First-principles data

[rev-vdW-DF2] AsSe [#194], under 4.5 GPa pressure: mean Fermi speed = 5.541 10⁵ m/s, relative enthalpy ΔH vs. the Cmc21 polymorph = 294.9 meV atom⁻¹
[r²SCAN] CaHg3STe3 [Amm2]: theoretical band gap = 0.0 eV
[PBEsol] FeCoSi [Pnma], at 5 GPa: a = 4.787 angstrom, unit cell dimension b = 3.654 angstrom, lattice constant c = 6.944 angstrom, D_calc = 7.813 g/cm3, mean nearest-neighbour (NN) spacing = 2.272 angstrom, minimum distance from Si to its nearest neighbors = 2.259 angstrom; vs experimental value: FeCoSi (Pnma): a = 4.942, b = 3.776, c = 7.172 Å (powder, Guinier X-ray diffraction, on the paper's own axes)
[HSE06] WCo3Si5 [I-4m2]: average DOS within approximately ±0.2 eV of the Fermi level = 0.174 states/eV per atom
[MACE-MPA-0 (machine-learned potential)] AuRhGeS₄ [#74]: mean atomic volume = 19 Å³ per atom
[r2SCAN-L] NiRuF6 [P312]: magnetic moment = 0.5 μ_B/atom
[r²SCAN] YCuC [#131]: average DOS within approximately ±0.2 eV of the Fermi level = 0.210 states/eV per atom, Voigt–Reuss–Hill shear modulus = 55.67 GPa, polycrystalline Young's modulus (Hill) = 145.5 GPa, c11 = 275.8 GPa, c12 = 75.74 GPa, c13 = 58.45 GPa
[BEEF-vdW] Cr₂TiW₂N₅ [#156], P3m1 ordering, 5% unlike pairs (remark: doubtful): magnetic moment = 0.0 μ_B/atom
[HSE06] InAl₄PSb₄ [#82], under 0.5 GPa pressure: theoretical minimum direct band gap = 2.090 eV
[r²SCAN] CdGe₃Se₂Te₂ [#160]: effective mass of electrons = 0.17 m₀
[PET-OMat-S (machine-learned potential)] CoIn₃Sb₃ [#42]: formation energy from the elements = 0.2 eV per atom
[PBEsol] GaAl4N5 [I-4], +3% uniaxial strain along [110]: lowest optical phonon frequency at Γ (imaginary shown as negative) = 242.6 cm⁻¹, direction-averaged optical dielectric constant = 4.883, long-wavelength index of refraction (isotropic average) = 2.210
[MACE-MPA-0+D3(BJ) (machine-learned potential)] Hg2Zn5Se7 [I-4m2] (remark: without LO-TO splitting): maximum zone-center phonon frequency (no LO-TO splitting) = 230 cm⁻¹
[BEEF-vdW] NaHTe [#11]: transverse sound velocity v_t of the polycrystalline aggregate = 1.446 km/s, Debye temperature from elastic constants = 164.7 K
[r²SCAN] Zr₂AgAuIn₄ [#38]: mean atomic volume = 21 Å³ per atom
[HSE06+BSE] β-TeO₃, -1.6% uniaxial strain parallel to [0001]: ground-state direct-exciton binding energy = 0.377 eV, 589 nm refractive index with excitonic contributions included = 2.187
[AM05+SOC] Fe3Si2 [R-3m], -2.25% biaxial strain in the (0001) plane: average DOS within approximately ±0.2 eV of the Fermi level = 0.719 states/eV per atom, highest spin magnetic moment among all atomic sites = 1.560 μB, highest atom-resolved orbital moment m_L in absolute value = 0.046 μB
[rigid-ion Morse (force field)] ilmenite-type CaSnO₃, +2.25% [0001]/[1-100] shear strain: E(ε) − E(0) = 1.331 meV atom⁻¹, shearing stress = 1.401 GPa
[PBEsol] V5ReRu4 [P4/mmm]: theoretical band gap = 0.0 eV
[SCAN] β-BeO: mean atomic volume = 7 Å³ per atom; vs experimental value: volume 6.97 Å³/atom (diffraction)
[BEEF-vdW] Mg₂Cd₂S₃Se [#123] (remark: doubtful: it includes the strain energy of another functional's geometry): formation energy from the elements = -0.9 eV per atom
[r²SCAN] B₆As₅Sb [#6] (remark: doubtful): effective mass of electrons = 0.29 m₀
[MACE-MPA-0 (machine-learned potential)] InAlS₃ [#161], +2% (0001) biaxial strain, out-of-plane dimension fixed: E(ε) − E(0) = 9.611 meV atom⁻¹, mean biaxial stress (tension positive) = 3.690 GPa
[r²SCAN] Ti₃TaCu₃ [#160]: mean atomic volume = 15 Å³ per atom
[PBEsol] Mn₅ZnGa₄ [#123], (001) biaxial strain, ε = +0.8%: magnetic moment = 1.2 μ_B/atom
[MACE-MPA-0 (machine-learned potential)] LaMnTiSn2 [I-4m2]: bulk elastic modulus = 65 GPa
[LDA] Cu2Cd2PSb [R3m] (remark: doubtful: it includes the strain energy of another functional's geometry): formation energy from the elements = 0.2 eV per atom
[DD-r2SCANH] alpha-Si₃N₄, +1.8% [0001]/[11-20] shear strain: theoretical minimum direct band gap = 7.223 eV; vs experimental value: unstrained Si3N4 (P31c): optical gap 5.6 eV (powder, diffuse reflectance edge)
[PBEsol] GdAgOS [P4/nmm], on the lattice of GdAgOSe: effective mass of electrons = 0.23 m₀
[WC] NiAs-type MgTe [#194], +0.5% uniaxial strain parallel to [1-100]: theoretical band gap = 0.9 eV; vs experimental value: unstrained MgTe (F-43m): band gap 3.6 eV
[rev-vdW-DF2] gamma-GaSe [#160], +1.5% uniaxial strain parallel to [11-20]: mean atomic volume = 25 Å³ per atom; vs experimental value: unstrained GaSe (P63/mmc): volume 24.24 Å³/atom (diffraction)
[HSE06] CsB₃S₅ [#1], +3% uniaxial strain parallel to [100]: theoretical minimum direct band gap = 3.648 eV, E(ε) − E(0) = 3.763 meV atom⁻¹, uniaxial stress σ (positive in tension) = 1.586 GPa